Computed values

crystal  space group  system  method  remark  result  experiment
CsBaCO3F  P-6m2  -  DFT (PBEsol)  without LO-TO splitting  top zone-centre optical mode 1405 cm^-1  -
BaSi2  P6/mmm  (11-20) plane strained biaxially by -2%  SevenNet-0 (machine-learned potential)  -  atomic volume 25 Å³ per atom  unstrained BaSi2 (P6/mmm): volume = 26.87 Å³/atom (diffraction)
Ge3Si6C  R3m  -  hybrid DFT (HSE06)  -  atomic volume 19 Å³ per atom  -
MgNbOsGa  F-43m  -  hybrid DFT (HSE06)  without LO-TO splitting  top zone-centre optical mode 338 cm^-1  -
MgCd5S6  Cm  -3.6% equibiaxial strain in (010), other strain components zero  DFT (r2SCAN)  -  frequency of the lowest Γ-point optical mode (negative values denote imaginary frequencies) 32.45 cm^-1; average ε_∞ 5.121; directionally averaged long-wavelength refractive index 2.263  -
MgZrIrTl  F-43m  -  TM  -  theoretical bandgap energy 0.7 eV  -
Ti3Ru  Immm  -  DFT (PBEsol)  -  atomic volume 15 Å³ per atom  -
Mg6In2O  P4/mmm  -  hybrid DFT (HSE06)  doubtful: the average over energy may be far from the value at the Fermi level itself, and can even change the other way  mean density of states in a window of roughly ±0.2 eV centred on E_F 0.262 states/eV per atom  -
Ti6NbMo2Ni3  Cmmm  -  hybrid DFT (HSE06)  -  atomic volume 15 Å³ per atom  -
FeRuCuAl3  I4/mmm  -  DFT (PBEsol)  -  formation enthalpy -0.4 eV/atom  -
CaCo2BP  I4mm  -  DFT (r2SCAN)  -  atomic volume 13 Å³ per atom  -
La3Y3Zn3AlIn2  Imm2  -  DFT (PBEsol)  -  mean density of states in a window of roughly ±0.4 eV centred on E_F 0.804 states/eV per atom  -